DFT results

[MACE-MPA-0 (machine-learned potential)] TaNbHf₃Mn [#160] (remark: without LO-TO splitting): highest zone-center phonon frequency = 262 cm-1
[DFT-LDA] MoPb₂ [#180] (remark: without LO-TO splitting): highest zone-center phonon frequency = 162 cm-1
[DFT-LDA] NbV [#221] (remark: without LO-TO splitting): highest zone-center phonon frequency = 247 cm-1
[GGA-PBEsol] MoS2, sheet, +3% uniaxial strain along a shortest lattice vector, other dimensions held (remark: without LO-TO splitting): highest zone-center phonon frequency = 465 cm-1
[r²SCAN] CsCl-type RuSi [Pm-3m] (remark: without LO-TO splitting): highest zone-center phonon frequency = 234 cm-1
[GGA-PBEsol] B1 YN (remark: without LO-TO splitting): highest zone-center phonon frequency = 185 cm-1
[GGA-PBEsol] Ge₅C₃ [#215] (remark: without LO-TO splitting): highest zone-center phonon frequency = 603 cm-1
[PET-OMat-S (machine-learned potential)] L12 Nb₃Si (remark: without LO-TO splitting): highest zone-center phonon frequency = 272 cm-1
[rigid-ion Morse (force field)] Sr₂TiSnO₆ [#123], at 6 GPa (remark: without LO-TO splitting): highest zone-center phonon frequency = 837 cm-1
[SevenNet-0 (machine-learned potential)] SrRu₂As₂ [#139], -3% uniaxial strain along [100] (remark: without LO-TO splitting): highest zone-center phonon frequency = 220 cm-1
[PET-OMat-S (machine-learned potential)] ZrN [#194], +2.25% biaxial strain in the (10-10) plane (remark: without LO-TO splitting): highest zone-center phonon frequency = 584 cm-1
[PET-OMAD-S (machine-learned potential)] LiMg₂Pt [#225], +2% biaxial strain in the (111) plane (remark: without LO-TO splitting): highest zone-center phonon frequency = 369 cm-1
[PET-MAD-S 1.6 (machine-learned potential)] RbI₃ [#139] (remark: without LO-TO splitting): highest zone-center phonon frequency = 128 cm-1
[r²SCAN] ordered MgS₀.₅Se₀.₂₅Te₀.₂₅ [#156] (remark: without LO-TO splitting): highest zone-center phonon frequency = 367 cm-1
[GGA-PBE] NiSi₂ [#225] (remark: without LO-TO splitting): highest zone-center phonon frequency = 313 cm-1
[MACE-MPA-0 (machine-learned potential)] BeZnTe₂ [#156] (remark: without LO-TO splitting): highest zone-center phonon frequency = 462 cm-1
[GGA-PBEsol] WSeTe, sheet, -0.5% biaxial strain in its plane (remark: without LO-TO splitting): highest zone-center phonon frequency = 285 cm-1
[PET-MAD-S 1.6 (machine-learned potential)] Ir₄ZrGa₃ [#229] (remark: without LO-TO splitting): highest zone-center phonon frequency = 251 cm-1
[SevenNet-0 (machine-learned potential)] LaH2F [P6/mmm], +1.6% uniaxial strain along [11-20], other dimensions held (remark: without LO-TO splitting): highest zone-center phonon frequency = 1166 cm-1
[GGA-PBEsol] ordered Sr₀.₅Ca₀.₅Cd₂As₂ [#12] (remark: without LO-TO splitting): highest zone-center phonon frequency = 189 cm-1
[GGA-PBE] GaAl₂Sb₂As [#156] (remark: without LO-TO splitting): highest zone-center phonon frequency = 338 cm-1
[PET-OMat-S (machine-learned potential)] Hg2Zn2TeSe3 [Fmm2] (remark: without LO-TO splitting): highest zone-center phonon frequency = 189 cm-1
[r²SCAN] SnSeTe, sheet (remark: without LO-TO splitting): highest zone-center phonon frequency = 226 cm-1
[MACE-MPA-0 (machine-learned potential)] Sn2GeCdO4, sheet, on the lattice of Sn2GeZnO4 (remark: without LO-TO splitting): highest zone-center phonon frequency = 528 cm-1
[PET-OMAD-S (machine-learned potential)] ZrCd₂ [#139], -1.5% biaxial strain in the (001) plane (remark: without LO-TO splitting): highest zone-center phonon frequency = 164 cm-1
[PET-OMAD-S (machine-learned potential)] SrB₆ [#221], -2.4% uniaxial strain along [110], other dimensions held (remark: without LO-TO splitting): highest zone-center phonon frequency = 1231 cm-1
[r2SCAN+rVV10] orthorhombic SiS₂ [#72] (remark: without LO-TO splitting): highest zone-center phonon frequency = 623 cm-1; vs experimental value: highest zone-centre phonon 630 cm⁻¹ (bulk chain structure of edge-sharing tetrahedra, Raman)
[MACE-MPA-0 (machine-learned potential)] SrPbZr2O6 [I-42m], +3% biaxial strain in the (001) plane, other dimensions held (remark: without LO-TO splitting): highest zone-center phonon frequency = 716 cm-1
[SevenNet-l3i5 (machine-learned potential)] ordered Ge₀.₂₅Si₀.₇₅ [#160], +0.75% biaxial strain in the (0001) plane (remark: without LO-TO splitting): highest zone-center phonon frequency = 433 cm-1; vs experimental value: Ge0.25Si0.75 (diamond-type random alloy, Fd-3m): highest zone-centre phonon 502 cm⁻¹ (film, 300 K, Raman scattering)
[GGA-PBEsol] Mg5ZnO6 [C2/m] (remark: without LO-TO splitting): highest zone-center phonon frequency = 628 cm-1
[GFN1-xTB (tight binding)] PbSi₃C₂Ge₂ [#156] (remark: without LO-TO splitting): highest zone-center phonon frequency = 758 cm-1
[MACE-MPA-0+D3(BJ) (machine-learned potential)] MgHgZnTe₃ [#8] (remark: without LO-TO splitting): highest zone-center phonon frequency = 250 cm-1